[PET-OMat-S (machine-learned potential)] SnCsTe3 (P-1): volume = 46.1 A^3/atom
[r²SCAN] SnGe5S2Te4 (Cm): volume = 26.8 A^3/atom
[r²SCAN] SSe2 (P4_12_12): volume = 26.7 A^3/atom
[r2SCAN+D3(BJ)] Sc2S3 (R-3): volume = 21.4 A^3/atom
[r²SCAN] AlGa2NSb2 (Imm2): volume = 21.2 A^3/atom
[r²SCAN] Hf2Zr4B3C (C2): volume = 16.6 A^3/atom
[WC] La2CuSiAl6 (P4mm): volume = 19.5 A^3/atom
[SevenNet-l3i5 (machine-learned potential)] NaSrIrH6 (F-43m): volume = 11.8 A^3/atom
[r²SCAN] AlGa3O6 (R-3): volume = 9.6 A^3/atom
[r²SCAN] CaK2H3F (Immm), -0.5% equibiaxial strain in (001): volume = 19.2 A^3/atom
[r²SCAN] NbLa2KO6 (C2/m), -2% equibiaxial strain in (001): volume = 15.4 A^3/atom
[r2SCANh] Bi3Al3KCs2H3 (R3): volume = 29.0 A^3/atom
[HSE06] GaCdAsS (R3m): volume = 24.1 A^3/atom
[LDA] RhPdZnAl (P4mm): volume = 13.1 A^3/atom
[PET-MAD-S 1.6 (machine-learned potential)] Na5NCl2 (R-3m): volume = 20.8 A^3/atom
[GGA-PBEsol] TaP (I4_1md), +1.6% equibiaxial strain in (001): volume = 15.8 A^3/atom
[r2SCAN+rVV10] TiS (P63/mmc), -1.2% uniaxial strain along [1-100]: volume = 14.7 A^3/atom; vs measured: unstrained TiS (P63/mmc): volume 15.18 Å³/atom (diffraction)
[MACE-MPA-0 (machine-learned potential)] CdTiMg2 (P4/mmm) (remark: not the ground state): volume = 20.0 A^3/atom
[GGA-PBEsol] GeSi3 (P3m1), +2.4% equibiaxial strain in (0001): volume = 21.4 A^3/atom
[r2SCAN+rVV10] Zr2SrBaO6 (P-6m2): volume = 15.0 A^3/atom
[SevenNet-0 (machine-learned potential)] Ba2Pt2Zn (R-3m): volume = 36.5 A^3/atom
[r²SCAN] AlCa3N3 (P4/mmm): volume = 16.2 A^3/atom
[MACE-MPA-0 (machine-learned potential)] LiAgB2Te4 (I-4) (remark: doubtful: it relaxed to a cell whose proportions differ from the given one's by over 8%): volume = 24.1 A^3/atom
[PET-OMat-S (machine-learned potential)] Al3GaAs3Sb (R3m): volume = 25.2 A^3/atom